Compound & Space group & System & Theory & Remark & Result & experimental value \\
\hline
AlAs$_6$Ga$_3$In$_2$ & Pm & Ge incorporated on the Ga sublattice (site 1 of 3), 1 of 6 replaced & PBEsol & - & unit cell dimension a 7.165 angstrom; unit-cell parameter b 4.141 angstrom; lattice constant c 10.06 angstrom; mean distance between the dopant and its 4 nearest neighbours 2.499 angstrom; lattice volume change on a per-atom basis 1.189 % & - \\
Li$_2$O$_4$VW & P$\bar{1}$ & - & TPSS & - & D(E) averaged from about 0.4 eV below to about 0.4 eV above E$_F$ 0.361 states/eV per atom & - \\
Ba$_2$CdO$_2$Se$_2$Zn & Pm & - & PW91 & doubtful: it includes the strain energy of another functional's geometry & formation energy from the elements -1.7 eV/atom & - \\
Ta4Pt4S11ClSe4 & P3m1 & - & LDA & - & D(E) averaged from about 0.4 eV below to about 0.4 eV above E$_F$ 0.415 states/eV per atom & - \\
Al$_2$GaIn$_3$S$_3$Se$_3$ & Cm & - & PET-OMat-S+D3(BJ) (machine-learned potential) & - & bulk modulus B$_0$ 31 GPa & - \\
GeHfN$_4$Sn$_2$ & Cm & Sb incorporated on the Ge sublattice, 1 of 4 replaced & BLYP & - & net spin magnetic moment per cell 0.967 μ_B; highest spin moment of any atom 0.172 μ_B & - \\
NaLiTaNbO6 & R3 & - & LDA & - & atomic volume 11 Å3/atom & - \\
theta-NTa & P$\bar{6}$m2 & (11$\bar{2}$0)-oriented surface, film 10.2 angstroms in thickness & PBEsol & - & surface energy per unit area 3.5 J/m² & - \\
Ga$_3$STe$_2$ & - & isolated sheet & PET-MAD-S 1.6 (machine-learned potential) & - & formation energy from the elements -0.5 eV/atom & - \\
α-H$_2$Yb & - & (110)-oriented surface, film 8.9 angstroms in thickness & MACE-MPA-0+D3(BJ) (machine-learned potential) & - & surface energy per unit area 1.3 J/m² & - \\
CHfN$_2$Nb$_2$ & P$\bar{3}$m1 & neutral Nb-on-Hf antisite, 24 atoms per supercell, pure elements as reference & PBEsol & - & formation enthalpy 1.5 eV & - \\
MoSeTe & P3m1 & isolated sheet, 1-layer slab & SCAN & doubtful & conduction band minimum below the vacuum level 4.2 eV & - \\
Bi$_2$InS$_6$Sb & Cm & - & PET-OMat-S+D3(BJ) (machine-learned potential) & - & bulk modulus B$_0$ 30 GPa & - \\
AlAs$_2$Ga$_2$P & Imm2 & - & PBE & - & unit cell dimension a 4.007 angstrom; unit-cell parameter b 12.01 angstrom; lattice constant c 5.655 angstrom; ρ 4.238 g cm⁻³; average nearest-neighbor distance ⟨d$_{NN}$⟩ 2.423 angstrom; separation of the closest pair of atoms 2.394 angstrom & - \\
CHf$_2$N$_3$Ti$_2$ & R$\bar{3}$m & - & PBE & - & unit cell dimension a 3.150 angstrom; lattice constant c 30.44 angstrom & - \\
GeSSe & - & neutral Se-site vacancy in a sheet, in-plane strain ε$_{xx}$ = ε$_{yy}$ = -1%, 36 atoms per cell, elemental reference states & PBEsol & - & formation enthalpy 0.1 eV & - \\
AlHO$_2$ & - & neutral O-site vacancy (4-fold site) in a sheet, supercell size: 32 atoms & r2SCAN+D4 & doubtful & ionization potential (IP) 3.3 eV & - \\
Co$_2$GeSi & P2$_1$ & - & PET-OMat-S (machine-learned potential) & - & atomic volume 12 Å3/atom & - \\
hexagonal close-packed Y & - & (10$\bar{1}$1)-oriented surface, film 8.2 angstroms in thickness & r2SCAN & doubtful: it includes the strain energy of another functional's geometry & surface energy per unit area 1.1 J/m² & - \\
TaVN2 & Imm2 & (100) surface, 8.5 Å film & PBEsol & - & surface energy per unit area 3.4 J/m² & - \\
STeW & P6$_3$mc & isolated sheet, 1-layer slab & PBE+D3(BJ) & - & average nearest-neighbor distance ⟨d$_{NN}$⟩ 2.526 angstrom; thickness between the outermost atoms 3.408 angstrom; unit cell dimension a 3.329 angstrom & - \\
Ge2SSe & Pmc21 & sheet, 2 layers & LDA & - & calculated energy gap 0.8 eV & bulk Ge2SSe (alloy, Pnma): band gap = 1.38 eV (polarised absorption and photoreflectance) \\
AgCu & P4/nmm & (110) surface, 5.9 Å film & r2SCAN & doubtful: the k-mesh, or the interpolation on it, may be too coarse & D(E) averaged from about 0.2 eV below to about 0.2 eV above E$_F$ 0.393 states/eV per atom & - \\
IrTe$_2$ & C2/m & (110)-oriented surface, film 9.3 angstroms in thickness & optB88-vdW & - & surface energy per unit area 1.1 J/m² & - \\
GeSi3C3Sn & R3m & (11-20) surface, 6.7 Å film & r2SCAN & doubtful: it includes the strain energy of another functional's geometry & surface energy per unit area 1.1 J/m² & - \\
Pt4TeS3Se4 & P3m1 & - & PBEsol & - & unit cell dimension a 7.430 angstrom; lattice constant c 4.982 angstrom & - \\
Al$_6$CoCu$_2$Ni & P3m1 & (11$\bar{2}$0)-oriented surface, film 4.0 angstroms in thickness & LDA & - & D(E) averaged from about 0.2 eV below to about 0.2 eV above E$_F$ 0.698 states/eV per atom & - \\
ReMo2TaS8 & Pmm2 & N on the S site (N_S) (next to 1 Mo and 2 Ta), 1 of 16 replaced & r2SCAN+D3(BJ) & - & substitution energy 1.4 eV & - \\
L21 Co$_2$SnV & - & - & PBE & doubtful & D(E) averaged from about 0.4 eV below to about 0.4 eV above E$_F$ 0.901 states/eV per atom; spin polarization near E$_F$ 50.15 % & - \\
Al$_2$Mg & P$\bar{3}$m1 & - & MEAM (force field) & - & atomic volume 19 Å3/atom & - \\
HfS$_4$Sn & P3m1 & Cl incorporated on the S sublattice (site 1 of 4), 1 of 16 replaced & PBE & - & calculated widest DOS gap near the Fermi level E$_F$ 0.969 eV; calculated energy of the lowest unoccupied state relative to the highest occupied state 0.000 eV & - \\
Cs$_2$F$_5$GaHLi & Cm & - & PBEsol & doubtful & harmonic average of the effective mass of holes over crystal directions 7.550 mₑ & - \\